r²SCAN run on Ca₂PdAu (#225) finished: unit-cell edge length a = 7.117 Å, crystal density = 7.068 g/cm³, nearest-neighbor distance averaged over all atoms = 3.082 Å
r²SCAN run on Pd4AuSn (C2/m), +0.75% uniaxial strain along [001] finished: unit-cell edge length a = 8.871 Å, unit-cell edge length b = 3.916 Å, lattice parameter c = 5.856 Å, crystal density = 12.73 g/cm³, nearest-neighbor distance averaged over all atoms = 2.790 Å, shortest Au–neighbor distance in the first coordination shell = 2.814 Å
r²SCAN run on In6NP4As (P3m1), at 0.5 GPa finished: unit-cell edge length a = 4.088 Å, lattice parameter c = 20.11 Å, crystal density = 5.145 g/cm³, nearest-neighbor distance averaged over all atoms = 2.463 Å, shortest In–neighbor distance in the first coordination shell = 2.170 Å, longest In bond length in the first coordination shell = 2.634 Å
r²SCAN run on orthorhombic SrCuO₂, external pressure of 7.5 GPa finished: unit-cell edge length a = 3.432 Å, unit-cell edge length b = 15.99 Å, lattice parameter c = 3.867 Å, crystal density = 5.731 g/cm³, nearest-neighbor distance averaged over all atoms = 2.015 Å, shortest Sr–neighbor distance in the first coordination shell = 2.436 Å [measured: SrCuO2 (Cmcm): a = 3.57, b = 16.32, c = 3.91 Å (300 K, on the paper's own axes); SrCuO2 (Cmcm) at ambient pressure: density = 5.32 g/cm³ (single crystal, X-ray density)]
GGA-PBEsol run on NbVP (#189) finished: unit-cell edge length a = 6.533 Å, lattice parameter c = 3.314 Å, crystal density = 7.109 g/cm³, nearest-neighbor distance averaged over all atoms = 2.453 Å
GGA-PBEsol run on silver bismuth telluride (AgBiTe₂) (#166) finished: unit-cell edge length a = 4.350 Å, lattice parameter c = 20.59 Å, crystal density = 8.443 g/cm³, nearest-neighbor distance averaged over all atoms = 2.998 Å [measured: AgBiTe2 (room-temperature phase, hexagonal): density = 8.3 g/cm³ (298 K, not thermodynamically stable, X-ray)]
r²SCAN run on Zr₃TaC₂N₂ (#166), biaxial ε∥ = -1.5%, (0001) plane finished: unit-cell edge length a = 3.193 Å, lattice parameter c = 32.09 Å, crystal density = 8.910 g/cm³, nearest-neighbor distance averaged over all atoms = 2.263 Å, shortest C–neighbor distance in the first coordination shell = 2.237 Å, longest C bond length in the first coordination shell = 2.287 Å
r²SCAN run on SrCa2O3 (P-3m1) finished: unit-cell edge length a = 3.474 Å, lattice parameter c = 8.535 Å, crystal density = 4.016 g/cm³, nearest-neighbor distance averaged over all atoms = 2.443 Å, shortest Ca–neighbor distance in the first coordination shell = 2.426 Å, longest Ca bond length in the first coordination shell = 2.426 Å
r²SCAN run on magnesium metagermanate ilmenite finished: unit-cell edge length a = 4.943 Å, lattice parameter c = 13.75 Å, crystal density = 4.964 g/cm³, nearest-neighbor distance averaged over all atoms = 1.894 Å, shortest O–neighbor distance in the first coordination shell = 1.863 Å, longest O bond length in the first coordination shell = 2.176 Å [measured: a = 4.932, c = 13.723 Å (ilmenite, 40 K, X-ray powder diffraction), density = 4.97 g/cm³ (ilmenite)]
r²SCAN run on Ti3Ir2Pt (P4/mmm), -2.4% biaxial strain in the (001) plane finished: unit-cell edge length a = 2.819 Å, lattice parameter c = 11.06 Å, crystal density = 13.67 g/cm³, nearest-neighbor distance averaged over all atoms = 2.695 Å, shortest Pt–neighbor distance in the first coordination shell = 2.785 Å, longest Pt bond length in the first coordination shell = 2.819 Å
GGA-PBEsol run on CuCNS (P63mc) finished: unit-cell edge length a = 3.752 Å, lattice parameter c = 10.86 Å, crystal density = 3.050 g/cm³, nearest-neighbor distance averaged over all atoms = 1.469 Å [measured: a = 3.856, c = 10.97 Å (β, 2H, single crystal, X-ray diffraction); CuCNS (phase not stated): density = 2.85 g/cm³ (288 to 298 K)]
r²SCAN run on niobium monoxide (NbO) (#221), external pressure of 7.5 GPa finished: unit-cell edge length a = 4.179 Å, crystal density = 7.433 g/cm³, nearest-neighbor distance averaged over all atoms = 2.090 Å, shortest O–neighbor distance in the first coordination shell = 2.090 Å, longest O bond length in the first coordination shell = 2.090 Å, ΔV/V = -2.684 % [measured: NbO (Pm-3m) at ambient pressure: a = 4.211 Å (X-ray diffraction); NbO (cubic, Pm-3m) at ambient pressure: density = 7.3 g/cm³ (theoretical density)]
r²SCAN run on CdAl₄P₄Se (#160) finished: unit-cell edge length a = 3.923 Å, lattice parameter c = 49.15 Å, crystal density = 3.219 g/cm³, nearest-neighbor distance averaged over all atoms = 2.396 Å
r²SCAN run on Pd₂CuSn₄ (#166) finished: unit-cell edge length a = 4.304 Å, lattice parameter c = 27.21 Å, crystal density = 8.573 g/cm³, nearest-neighbor distance averaged over all atoms = 2.674 Å, shortest Sn–neighbor distance in the first coordination shell = 2.688 Å, longest Sn bond length in the first coordination shell = 3.436 Å
HSE run on NaCuF₆ (#166), external pressure of 1.5 GPa finished: unit-cell edge length a = 7.346 Å, lattice parameter c = 6.274 Å, crystal density = 3.407 g/cm³, nearest-neighbor distance averaged over all atoms = 1.844 Å, average nearest-neighbor distance at the 6-coordinate Cu site = 1.748 Å
r²SCAN run on Bi₃O₄I (#123) finished: unit-cell edge length a = 3.979 Å, lattice parameter c = 9.757 Å, crystal density = 8.792 g/cm³, nearest-neighbor distance averaged over all atoms = 2.457 Å
r²SCAN run on Al₅As₄Sb (#119) finished: unit-cell edge length a = 4.087 Å, lattice parameter c = 28.87 Å, crystal density = 3.832 g/cm³, nearest-neighbor distance averaged over all atoms = 2.489 Å
r²SCAN run on La₂Ir (#164) finished: unit-cell edge length a = 4.249 Å, lattice parameter c = 6.819 Å, crystal density = 7.321 g/cm³, nearest-neighbor distance averaged over all atoms = 2.869 Å
r²SCAN run on BaHfP2O8 (P-3m1), +1.5% biaxial strain in the (0001) plane finished: unit-cell edge length a = 5.342 Å, lattice parameter c = 7.437 Å, crystal density = 4.569 g/cm³, nearest-neighbor distance averaged over all atoms = 1.694 Å, shortest P–neighbor distance in the first coordination shell = 1.504 Å, longest P bond length in the first coordination shell = 1.550 Å
r²SCAN run on Al₂WO₆ (#162), external pressure of 2.5 GPa finished: unit-cell edge length a = 4.741 Å, lattice parameter c = 4.261 Å, crystal density = 6.684 g/cm³, nearest-neighbor distance averaged over all atoms = 1.891 Å, shortest W–neighbor distance in the first coordination shell = 1.922 Å, longest W bond length in the first coordination shell = 1.922 Å
r²SCAN run on Ga₂AsSb (#8) finished: unit-cell edge length a = 13.81 Å, unit-cell edge length b = 4.176 Å, lattice parameter c = 7.231 Å, crystal density = 5.436 g/cm³, nearest-neighbor distance averaged over all atoms = 2.507 Å, conventional-cell β = 100.1 deg
r²SCAN+D3(BJ) run on AgAuCl4 (C2/c), -1% biaxial strain in the (001) plane finished: unit-cell edge length a = 12.30 Å, unit-cell edge length b = 4.027 Å, lattice parameter c = 13.14 Å, crystal density = 5.135 g/cm³, nearest-neighbor distance averaged over all atoms = 2.370 Å, shortest Au–neighbor distance in the first coordination shell = 2.305 Å [measured: AgAuCl4 (C2/c): b = 4.101 Å (on the paper's own axes)]
r²SCAN run on Ag₂In₃ (#164) finished: unit-cell edge length a = 4.730 Å, lattice parameter c = 5.904 Å, crystal density = 8.130 g/cm³, nearest-neighbor distance averaged over all atoms = 2.866 Å
HSE run on NaICl2 (C2/c) finished: unit-cell edge length a = 15.12 Å, unit-cell edge length b = 4.311 Å, lattice parameter c = 8.158 Å, crystal density = 2.856 g/cm³, nearest-neighbor distance averaged over all atoms = 2.615 Å, conventional-cell β = 105.1 deg